DFT results

r²SCAN gives ScP (scandium phosphide) (F-43m) a volume per atom of 26.0 Å³/atom. Measurements on ScP (Fm-3m) find a volume of 18.74 Å³/atom (diffraction).
r²SCAN predicts that Lu3Hf2N5 (R-3m) has a bulk elastic modulus of 226 GPa.
r2SCAN+U predicts that the (12-31) surface of Nd14O20Se (P-3) (remark: 4f levels left out) has an ionization potential of 5.18 eV.
r²SCAN gives Tl2Si2O7 (P4_12_12) a crystallographic density D_x of 7.23 g cm⁻³ and an E_coh per atom of 4.97 eV/atom.
r²SCAN gives Al8Mg8LaSr2CsN16 (I4/m) a bulk elastic modulus of 138 GPa.
r²SCAN gives SnOsCo2Sc12Si2 (Immm) a volume per atom of 20.3 Å³/atom.
r²SCAN gives the (010) surface of Ca7Cu8NiO16 (Amm2) (remark: may be polar) a surface energy of 1.24 J/m^2.
HSE gives Ga23SbB8N32 (P1) a theoretical bandgap energy of 3.00 eV.
r²SCAN predicts that KNa3Mg4H12 (Im-3) has a net magnetization of 0.00 μ_B/atom.
r²SCAN gives Ni4GdLa3 (P3m1) a largest local moment of 7.21 Bohr magnetons, a spontaneous magnetization of 0.00 T and a magnitude of the spin polarization at the Fermi level of 0.00 %.
HSE gives BiAsO4 (P21/c) a formation enthalpy of -1.30 eV/atom. In experiments on BiAsO4 (phase not stated), the formation enthalpy is -795.21 kJ/mol (298.15 K).
r2SCAN+rVV10 predicts that InAgTlLiSe4 (I-4) has a volume per atom of 27.2 Å³/atom.